Calculated properties

According to PBEsol+D3(BJ), AlNaS₂ (#164) has a hole effective mass m_h* harmonically averaged over directions of 0.800 m_0, an isotropic shear modulus μ (Hill approximation) of 45.78 GPa, a VRH Young's modulus of 112.1 GPa, an elastic stiffness constant C11 of 151.0 GPa and an elastic stiffness constant C12 of 43.40 GPa.

At the WC level, PbCo₂Fe (#225) shows a net magnetization of 1.41 μB/atom.

According to PET-OMAD-S (machine-learned potential), TaVSi (#139) has an average volume per atom of 15.3 A^3/atom.

At the MACE-MPA-0 (machine-learned potential) level, Hg4BeSe2Te3 (R3m) (remark: without LO-TO splitting) shows a highest-frequency Γ mode without LO–TO splitting of 442 cm-1.

At the DFT (r2SCAN) level, Ge₆Se₅Te (#12) (at 1 GPa) shows a maximum first-shell Te–neighbour separation r_max of 2.930 Å and a relative change in volume ΔV/V_0 of -2.426 %.

At the DFT-PBEsol level, Sn₂PbCaO₆ (#25) shows a ΔH_f of -1.85 eV per atom.

At the EAM (force field) level, Pd5Cu (P4/mmm) shows an isotropic shear modulus μ (Hill approximation) of 48.36 GPa, a VRH Young's modulus of 133.1 GPa, an elastic stiffness constant C11 of 260.7 GPa, an elastic stiffness constant C12 of 121.1 GPa, an elastic stiffness constant C13 of 162.4 GPa and an elastic stiffness constant C33 of 207.7 GPa.

At the DFT (LDA) level, PbB2ZrO6 (R-3) shows a ΔH_f of -2.93 eV per atom.

According to PET-MAD-S 1.6 (machine-learned potential), AlGa₄InN₆ (#25) has a softest optical mode frequency at q = 0 (negative if unstable) of 93.67 cm-1.

According to DFT-PBEsol, BiAgBa (#194) has an elastic stiffness constant C44 of 23.45 GPa, a ν_VRH of 0.241, an aggregate compressional wave velocity V_P of 3.041 km s⁻¹, a transverse acoustic velocity v_T in polycrystalline form of 1.776 km s⁻¹ and a Debye characteristic temperature from elastic data of 184.9 K. Experimentally, it has a Debye temperature of 173 K (single crystal, calorimetric, low-temperature Cp/T fit with T^3 and T^5 terms).

At the DFT (r2SCAN) level, GeTiO₃ (#38) shows a unit cell dimension a of 3.769 Å, a lattice constant b of 5.537 Å, a lattice constant c of 5.831 Å, a crystallographic density D_x of 4.598 g cm⁻³ and an average nearest-neighbor distance ⟨d_NN⟩ of 1.846 Å.

At the rev-vdW-DF2 level, AsAt₃ (#148) shows a softest optical mode frequency at q = 0 (negative if unstable) of 31.89 cm-1.